Simulation summary

PBE run on Li₂SrNb₂O₇ (I4/mmm, no. 139), uniaxial strain ε = +0.5% along [001] finished: hole effective mass (harmonic mean over directions) = 1.753 mₑ, strain energy = 0.008 meV atom⁻¹, uniaxial tensile stress (negative in compression) = 0.379 GPa
PBE run on Cs₂SnGeI₆ (P4/m, no. 83), uniaxial strain ε = -1% along [001] finished: lattice constant a = 8.621 Å, cell length c = 6.184 Å, mass per unit volume = 4.403 g/cc, mean nearest-neighbour (NN) spacing = 3.237 Å, shortest Ge nearest-neighbour distance = 3.003 Å, longest Ge bond length in the first coordination shell = 3.092 Å
PBE run on β-Ge₃N₄ (P6₃/m, no. 176) finished: hole effective mass (harmonic mean over directions) = 7.020 mₑ
PBEsol run on Cu₂InAlSe₄ (I4̄, no. 82), +3% [100] uniaxial strain, lateral dimensions fixed finished: mean nearest-neighbour (NN) spacing = 2.448 Å, shortest Se nearest-neighbour distance = 2.416 Å, longest Se bond length in the first coordination shell = 2.628 Å
r2SCAN run on Li2WO4 (Fd-3m) finished: calculated Eg (direct) = 5.137 eV
r2SCAN run on Ni4B3 (Pnma), -2% biaxial strain in the (001) plane finished: electronic density of states near the Fermi level (within about 0.4 eV) = 0.321 states/eV per atom, strain energy = 9.284 meV atom⁻¹, half-trace of the in-plane stress tensor (compression negative) = -9.182 GPa
PBEsol run on beta-Si₃N₄, uniaxial strain ε = +2% along [0001] finished: lattice constant a = 7.598 Å, cell length c = 2.969 Å, mass per unit volume = 3.138 g/cc, mean nearest-neighbour (NN) spacing = 1.737 Å, shortest Si nearest-neighbour distance = 1.734 Å, longest Si bond length in the first coordination shell = 1.755 Å [measured: unstrained Si3N4 (β, P63/m): a = 7.595 Å, density = 3.1 g/cm³ (ceramic, hot-pressed)]
PBE run on A15 V3Si (Pm-3n), -2% biaxial strain in the (001) plane finished: mass per unit volume = 5.889 g/cc, mean nearest-neighbour (NN) spacing = 2.364 Å, shortest V nearest-neighbour distance = 2.231 Å, longest V bond length in the first coordination shell = 2.932 Å, strain along the (001) plane normal = 2.162 % [measured: unstrained V3Si (Pm-3n): density = 5.67 g/cm³ (X-ray)]
SevenNet-l3i5 (machine-learned potential) run on MoAlB MAB phase (Cmcm), at 15 GPa finished: cell volume per atom = 11 Å³ per atom [measured: MoAlB (Cmcm) at ambient pressure: volume = 11.61 Å³/atom (diffraction)]
r2SCAN run on In₂Ga₃Sb₅ (Imm2, no. 44), uniaxial strain ε = -3.6% along [100] finished: cell volume per atom = 31 Å³ per atom
r2SCAN run on HfZrO₄ (P4/mmm, no. 123) finished: lowest zone-center optical phonon frequency (negative if imaginary) = -232.6 cm^-1, ε∞ (isotropic average) = 5.117, n_avg (long-wavelength limit, mean over directions) = 2.262, ne − no = 0.000
GFN1-xTB (tight binding) run on Ti₂V₃MoN₆ (P3m1, no. 156) (remark: doubtful: it relaxed to a cell whose proportions differ from the given one's by over 8%) finished: elastic modulus C44 = 77.14 GPa
r2SCAN run on WMoGe2Si2 (Cm) finished: electronic density of states near the Fermi level (within about 0.2 eV) = 0.092 states/eV per atom
PBE+D3(BJ) run on Bi₂Sb₂SeTe₅, 2D form finished: ionization energy = 5.1 eV
r2SCAN+D3(BJ) run on B3 ZnO finished: cell volume per atom = 12 Å³ per atom [measured: ZnO (P63mc): volume = 11.90 Å³/atom (298 K, diffraction)]
r2SCAN run on SrGe₂Si₂ (P3̄m1, no. 164) finished: cell volume per atom = 23 Å³ per atom
PBEsol run on xenotime-type ScPO₄ finished: cell volume per atom = 10 Å³ per atom [measured: volume = 10.50 Å³/atom (diffraction)]
PBEsol run on Au₂Ge (Fd3̄m, no. 227) finished: lattice constant a = 7.706 Å, mass per unit volume = 13.54 g/cc, mean nearest-neighbour (NN) spacing = 2.881 Å
GFN1-xTB (tight binding) run on In₆P₅As (P3m1, no. 156) finished: lowest zone-center optical phonon frequency (negative if imaginary) = 24.91 cm^-1
PBEsol run on InAlN₂ (R3m, no. 160), at a pressure of 1.5 GPa (remark: without LO-TO splitting) finished: highest-frequency Γ mode without LO–TO splitting = 726 cm^-1
PBE run on Li₂Fe₃TeO₈ (P6₃mc, no. 186), at a pressure of 4.5 GPa (remark: doubtful) finished: electronic density of states near the Fermi level (within about 0.4 eV) = 0.592 states/eV per atom, maximum local spin moment = 3.390 μB
PBE run on In₂PSb (P4̄m2, no. 115) finished: lowest zone-center optical phonon frequency (negative if imaginary) = 49.01 cm^-1
PBE run on GeSb₂Se₄ (I4̄m2, no. 119) (remark: without LO-TO splitting) finished: highest-frequency Γ mode without LO–TO splitting = 128 cm^-1
LAK run on TiNbCN (R3m, no. 160) finished: electronic density of states near the Fermi level (within about 0.2 eV) = 0.339 states/eV per atom